Simulation summary

As measured, V2O3 (R-3c) has a volume of 9.88 Å³/atom (diffraction). PBEsol predicts that vanadium sesquioxide (V2O3) (#12) has a mean atomic volume of 9.2 Å³ per atom.
r2SCAN predicts that IrB3 (#187) has a mean atomic volume of 8.5 Å³ per atom.
r2SCAN gives Ga5NAs4 (#44) a mean atomic volume of 20.0 Å³ per atom.
MACE-MPA-0 (machine-learned potential) predicts that SrEu3Mg4Bi8 (#38) has a mean atomic volume of 31.5 Å³ per atom.
HSE06 gives Sr2LuNbO6 (P21/c) a mean atomic volume of 13.7 Å³ per atom.
PBEsol gives Mn2CoFe3 (#164) a mean atomic volume of 10.8 Å³ per atom.
mBEEF predicts that BaCaAl4Se4Te4 (#21) has a mean atomic volume of 31.8 Å³ per atom.
r2SCAN predicts that Ni2SnSb (#187) has a mean atomic volume of 17.0 Å³ per atom.
r2SCAN+rVV10 predicts that zirconium disulfide (ZrS2) (#11) has a mean atomic volume of 20.3 Å³ per atom.
r2SCAN+D3(BJ) predicts that PtPd3Te4Se4 (#8) has a mean atomic volume of 22.0 Å³ per atom.
PBEsol gives Pt4Cu3 (#139) a mean atomic volume of 13.5 Å³ per atom.
PBEsol gives SrCaPtLi (#8) a mean atomic volume of 29.1 Å³ per atom.